With SCAN, we obtain for orthorhombic dicalcium silicide a calculated band gap of 0.39 eV. Experimentally, it has a band gap of 0.9 eV (298 K, from conductivity slope or optical absorption edge, not stated which).

With CHGNet 0.3.0 (machine-learned potential), we obtain for delafossite silver indium oxide (+4.5% (0001) biaxial strain) a volume of 16.5 Å³ per atom. As measured, unstrained AgInO2 (R-3m) has a volume of 14.63 Å³/atom (diffraction).

With DFT (PBEsol), we obtain for Zn2SnO3 [I4/mmm] a density of 6.753 g/cm³, a mean distance to the nearest neighbour of 2.108 Å, a lattice constant a of 3.299 Å, a lattice constant c of 13.44 Å and a mean distance from the Sn site to its 6 nearest neighbours of 2.348 Å.

Calculations on rock-salt ZnO [Fm-3m] with RPBE yield a volume of 10.5 Å³ per atom. Measurements on ZnO (P63mc) find a volume of 11.90 Å³/atom (293 K, diffraction).